Calculated properties

According to r²SCAN, Zr9YO20 (P1) has a net spin moment of 0.03 μB/atom.
At the HSE06+SOC level, p-type carriers in ordered SrSe0.8S0.2 (I4/mmm) shows a Seebeck coefficient (1e+18 cm⁻³ doping, 600 K) of 581 uV/K, a Seebeck coefficient (1e+19 cm⁻³ doping, 600 K) of 384 uV/K, a Seebeck coefficient (1e+20 cm⁻³ doping, 600 K) of 197 uV/K and a Seebeck coefficient (1e+21 cm⁻³ doping, 600 K) of 72 uV/K.
At the r2SCAN+SOC level, ordered Hg0.4Cd0.4Zn0.2Se (I-4m2) (remark: The undoped crystal's own electrons and holes change the coefficient by 10 μV/K or more up to 10¹⁹ per cm³ at 600 K and up to 10²⁰ at 900 K, and the second set's often at heavier doping and lower temperature too. Those values, of which some even have their sign reversed, hang on the gap, and on giving electrons and holes the same relaxation time. r2SCAN usually makes a gap too narrow. HSE06 gives these bands a gap of 0.68 eV) shows an undoped thermopower at room temperature with ∇T along a of -339 uV/K, an undoped thermopower at 600 K with ∇T along a of -172 uV/K, an undoped thermopower at 900 K with ∇T along a of -120 uV/K, a Seebeck tensor component S_cc at room temperature without doping of -382 uV/K, a Seebeck tensor component S_cc at 600 K without doping of -225 uV/K and a Seebeck tensor component S_cc at 900 K without doping of -182 uV/K.
At the r²SCAN level, LaCN2Cl (P2_1/m) shows an atomic volume of 16.1 Å^3/atom. Experiment gives LaCN2Cl (P21/m) a volume of 15.92 Å³/atom (diffraction).